Task: estimate the DFT-r2SCAN result for orthorhombic Sn₂Ba [#62] (remark: doubtful).
Answer: calculated Eg^dir 0.455 eV

Q: What does DFT-HSE06 give for tetragonal HgTe [#136]?
A: The volume is 37 Å³/atom.
Experiment gives HgTe (F-43m) a volume of 33.50 Å³/atom (diffraction).